DFT results

[r2SCAN meta-GGA] MgIn [Pm-3m]: calculated band gap = 0.0 eV
[DD-r2SCANH with spin-orbit coupling] Sr2H2IBr [#99]: calculated band gap = 5.5 eV
[r2SCAN meta-GGA] AuBa2O3 [#12]: calculated band gap = 2.1 eV
[HSE06 hybrid DFT] titanium disulfide [#164]: calculated band gap = 0.7 eV; vs observed: band gap 0.3 eV (give or take 0.1, an indirect gap, at an unstated temperature, by angle-resolved photoemission, on a nearly stoichiometric sample)